First-principles data

* gamma-indium monoselenide: LDA volume 28 Å³ per atom
* ZrWN (space group P31m): HSE06 theoretical band gap 0.0 eV
* Cd2HgZnTe4 (space group Amm2): r2SCAN (remark: without LO-TO splitting) highest zone-center phonon 159 cm⁻¹
* TaIr4Al5 (space group P4/mmm): HSE06 theoretical band gap 0.0 eV
* In3Al2P4Sb (space group Imm2), +1.6% uniaxial deformation along [100]: PBEsol energy relative to the unstrained cell 1.771 meV/atom, uniaxial stress, positive in tension 1.419 GPa
* BeHg2Se2Te (space group Imm2): PBEsol lowest optical phonon at the zone centre (negative if imaginary) 25.29 cm⁻¹
* L21 TiCo2Al: AM05+SOC magnetic moment 0.2 μB per atom; vs observed: saturation moment per atom = 0.185 μB
* Ta2Ti2MoP5 (space group P-6m2): HSE06 (remark: doubtful: it includes the strain energy of another functional's geometry) formation energy -1.0 eV per atom
* ZrTaGe2Si2 (space group C2/m): r2SCAN theoretical band gap 0.0 eV
* Ba3Ti2O7 (space group Fmm2), uniaxial strain ∥ [010]: -2.25%, transverse dimensions constant: r2SCAN (remark: without LO-TO splitting) highest zone-center phonon 662 cm⁻¹
* ErWO4 (space group Cmmm): HSE06 magnetic moment 0.3 μB per atom
* PbSi3 (space group P-6m2): r2SCAN density of states within about 0.2 eV of the Fermi level 0.161 states/eV per atom
* PdCuZn2 (space group Pmmn): PET-OMat-S (machine-learned potential) formation energy -0.3 eV per atom
* FrGaTe2 (space group P63/mmc): PBEsol (remark: without LO-TO splitting) highest zone-center phonon 179 cm⁻¹
* LaPd4Al3 (space group R-3m): HISS elastic constant C33 154.0 GPa, elastic constant C44 40.00 GPa, Poisson's ratio (Hill average) 0.321, longitudinal speed of sound in a polycrystal 4.788 km/s, transverse speed of sound in a polycrystal 2.459 km/s, elastic Debye temperature 314.6 K
* Cd4MgZnSe5Te (space group Cm), -1% (001) biaxial strain: HSE06 (remark: without LO-TO splitting) highest zone-center phonon 298 cm⁻¹